barium zirconium trisulfide [P63/mmc, No. 194]; PET-OMat-S (machine-learned potential); lowest optical phonon at the zone centre (negative if imaginary) -108.4 cm⁻¹
AuScF4 [Cmmm, No. 65]; PBE+D3(BJ); volume 17 Å³ per atom
ZrNi4As2 [P42/mnm, No. 136], -1% biaxial strain in the (001) plane; PBEsol; volume 13 Å³ per atom
Janus SnSSe [P3m1]; PBEsol; calculated band gap 0.6 eV; vs measured: SnSSe (alloy, P-3m1): band gap 1.59 eV (nanostructure, diffuse reflectance)
ZnCdGaSc3O8 [R3m, No. 160]; PBEsol (remark: without LO-TO splitting); highest zone-center phonon 659 cm⁻¹
Be12Ni [I4/mmm, No. 139]; PET-OMat-S (machine-learned potential); shear modulus (Hill average) 74.41 GPa; Young's modulus (Hill average) 184.7 GPa; elastic constant C11 268.4 GPa; elastic constant C12 60.57 GPa; elastic constant C13 35.45 GPa; elastic constant C33 270.9 GPa
Li2TaNbO6 [C2, No. 5], +2% biaxial strain in the (100) plane; PBEsol (remark: doubtful); electron effective mass 3.33 electron masses
Ni3Au3Sn2 [Pm]; MACE-MPA-0 (machine-learned potential); bulk modulus 118 GPa
Sn5Si [P3m1, No. 156]; GFN1-xTB (tight binding); volume 32 Å³ per atom
PbZnS2 [R3m]; PET-OMat-S (machine-learned potential); volume 27 Å³ per atom
Sr2SnTiO6 [I4/m, No. 87]; PBEsol; static dielectric constant 31
Ta6MnCoC8 [C2/m, No. 12], +1% biaxial strain in the (100) plane; PBEsol; lattice constant a 11.89 Å; lattice constant b 4.443 Å; lattice constant c 6.413 Å; density 13.19 g/cm³; mean distance to the nearest neighbour 1.879 Å; shortest distance from Co to its first shell of neighbours 2.066 Å
cadmium diiodide, 2D form; LDA; calculated smallest direct gap 2.596 eV
double perovskite Ba2ScSbO6; MACE-MPA-0 (machine-learned potential); formation energy -2.8 eV per atom
Al4P3As [R3m, No. 160]; GFN1-xTB (tight binding); bulk modulus 69 GPa
orthorhombic indium(II) sulfide; PBEsol; volume 23 Å³ per atom; vs measured: volume 23.29 Å³/atom (diffraction)
KLaTi2O6 [P4/mmm, No. 123], -0.8% biaxial strain in the (001) plane; PET-OMat-S (machine-learned potential); volume 12 Å³ per atom
Na2Ni2CS [P4mm, No. 99]; PBE; calculated band gap 0.0 eV
NaBiSe2 [R-3m, No. 166], on the lattice of AgBiSe2; PBEsol; calculated smallest direct gap 0.885 eV
TiMoRh3Co3 [P4mm, No. 99], +0.8% biaxial strain in the (001) plane; PET-OMat-S (machine-learned potential); volume 13 Å³ per atom
MgCd2Zn2S5 [R3m, No. 160]; mBJ; electron effective mass 0.29 electron masses
Ba3Al3SiGe2 [R32, No. 155], +4.5% biaxial strain in the (0001) plane, other dimensions held; PBE; density of states within about 0.2 eV of the Fermi level 0.600 states/eV per atom; mean in-plane stress, positive in tension 4.441 GPa
NiPb3P4 [I-42m, No. 121], -1% biaxial strain in the (100) plane; MACE-MPA-0 (machine-learned potential); volume 26 Å³ per atom
EuO [Fm-3m], +0.5% uniaxial strain along [111]; PBE (remark: doubtful); density of states within about 0.2 eV of the Fermi level 0.721 states/eV per atom; spin polarisation near the Fermi level 83.70 %